Simulation summary

Ba2TiNbO6 in Fm-3m
functional: r2SCAN
volumetric mass density: 6.40 g/cm³
energy relative to competing phases: -3 meV atom⁻¹
crystal binding energy relative to isolated atoms: 6.50 eV atom⁻¹
electronic DOS g(EF): 0.23 per eV per atom

Pb2Cu2S2F3 in P4/nmm
functional: r2SCAN
volumetric mass density: 7.01 g/cm³
energy relative to competing phases: 73 meV atom⁻¹
crystal binding energy relative to isolated atoms: 3.81 eV atom⁻¹
electronic DOS g(EF): 0.46 per eV per atom

KCu3WS4 in P2
functional: HSE06
calculated bandgap energy: 0.77 eV

ZrGe2 in I41/amd
functional: r2SCAN
G-modulus: 79 GPa
Young modulus: 193 GPa

Ni3ZnB2 in C2/m
functional: r2SCAN
volumetric mass density: 7.93 g/cm³
energy relative to competing phases: -14 meV atom⁻¹
crystal binding energy relative to isolated atoms: 4.93 eV atom⁻¹
electronic DOS g(EF): 0.31 per eV per atom

ScGa3O6 in Pna21
functional: PBE0
V/N: 10.9 Å³/atom

Ta2WMo2O14 in R-3m
functional: r2SCAN+rVV10
net magnetization: 0.00 μB/atom

Eu3Sc4O9 in R3
functional: r2SCAN
net magnetization: 1.31 μB/atom

YNi4Zn in F-43m
functional: r2SCAN
E_form: -0.34 eV atom⁻¹

Na2Mo3Se4 in P-1, (100) surface
functional: r2SCAN
specific surface energy: 0.43 J/m²

Ca15HgO16 in Im-3m
functional: the study of doping limits (r2SCAN, against HSE06's band edges)
p-type pinning level E_pin − E_VBM: 0.00 eV
n-type dopability limit below the conduction-band minimum (CBM): 1.31 eV

Hf2N2S in P-3m1, H interstitial
functional: the study of a defect in HSE06 (with r2SCAN+rVV10's lattice and size correction)
HSE06 donor ionization energy: 0.50 eV
HSE06 defect acceptor level above the VBM: 1.26 eV
HSE06 energy separation between the deepest defect level and the nearest band edge: 0.50 eV
E_f(H_i⁺, EF = E_VBM) from HSE06 referenced to H2(g): 0.41 eV

NiMnO3 in C2/m
functional: r2SCAN+U
V/N: 10.3 Å³/atom

CaSc4O6 in Cmcm, (0 1 3) slab
functional: r2SCAN
work function: 3.44 eV

RhTl in P4/mmm
functional: r2SCAN+rVV10
volumetric mass density: 14.59 g/cm³
energy relative to competing phases: 72 meV atom⁻¹
crystal binding energy relative to isolated atoms: 4.01 eV atom⁻¹
electronic DOS g(EF): 0.40 per eV per atom

SnAs2O7 in P21
functional: r2SCAN
calculated bandgap energy: 3.47 eV

ZnSO4 in Cmcm
functional: a search for surface states (r2SCAN)
remark: may differ on a face or cut of like energy
calculated energy range of the band gap covered by surface states: 0.07 eV
calculated intrusion of filled surface bands into the bulk gap: 0.07 eV
calculated extension of empty surface states into the gap from the conduction band edge: 0.00 eV

HgZn2Si3As6 in Fdd2
functional: r2SCAN
E_form: -0.20 eV atom⁻¹

EuAl in Pmmn
functional: r2SCAN
maximum magnetic moment on an individual atom: 7.01 μ_B
magnetization: 1.58 T
spin polarization ratio at the Fermi energy (absolute value): 58 %
magnetic energy difference ΔE = E_other − EFM (lowest-energy other order): 12 meV per magnetic atom

Li10BaLa4Al4SiO20 in Cm, (4 2 -3) slab
functional: r2SCAN
specific surface energy: 1.29 J/m²

Mg3Sc2Al8Te8S10 in R-3m
functional: r2SCAN
V/N: 26.7 Å³/atom

Pb3Hf2O10 in Pbcn
functional: HSE06
calculated smallest direct band-gap energy Eg,dir: 1.80 eV
calculated band gap in the presence of spin-orbit coupling: 1.80 eV

FrLi3Al8Sb4Te8 in I-4m2, (0 0 1) slab
functional: band alignment in G0W0 (on r2SCAN's bands)
ionization energy (G0W0): 2.59 eV
G0W0 electron affinity of the most stable surface: 0.18 eV

YOF in Pnma, interstitial Na
functional: the study of a defect (r2SCAN, against HSE06's band edges, with one trapped carrier's self-interaction removed)
ΔHf of the defect at EF = E_VBM + Eg/2 in its most favorable growth limit: 2.44 eV
Na_i formation energy (EF at midgap, elemental Na reference): 2.44 eV

ordered Na0.5Li3.5V4B9F in P3m1
functional: r2SCAN
volumetric mass density: 3.33 g/cm³
energy relative to competing phases: 31 meV atom⁻¹
crystal binding energy relative to isolated atoms: 5.39 eV atom⁻¹
electronic DOS g(EF): 0.33 per eV per atom

TlBa2NbO6 in Fm-3m
functional: r2SCAN
volumetric mass density: 7.39 g/cm³
energy relative to competing phases: -24 meV atom⁻¹
crystal binding energy relative to isolated atoms: 5.54 eV atom⁻¹

MgNiZrTi3O10 in P2/m
functional: HSE06
calculated smallest direct band-gap energy Eg,dir: 3.56 eV
volumetric mass density: 4.21 g/cm³
energy relative to competing phases: 45 meV atom⁻¹

RbBa2Sr2Ca2H5S4 in Ccce
functional: an estimate of Ce³⁺'s light (PBEsol ΔSCF and a learned potential's force constants)
estimated Stokes shift of the Ce³⁺ emission: 0.50 eV
estimated PL linewidth of each Ce(III) doublet component at T = 300 K: 362 meV

Co3ZnGe4 in R-3m
functional: r2SCAN
net magnetization: 0.00 μB/atom

RuAu2Al2 in I4/mmm
functional: r2SCAN
G-modulus: 70 GPa
Young modulus: 185 GPa

CaHf12PbGe4C6 in P-6
functional: r2SCAN
G-modulus: 88 GPa
Young modulus: 217 GPa

Ni4Pt7 in P-1
functional: r2SCAN
lowest antisite pair formation energy: -0.03 eV